First-principles data

r2SCAN run on cubic Si3B2N6 (I-43m, No. 217) finished: atomic volume = 10.9 Å³ per atom
r2SCAN run on orthorhombic Ba2Nb2TeO10 (Pbca, No. 61) finished: atomic volume = 15.1 Å³ per atom [measured: volume = 14.90 Å³/atom (diffraction)]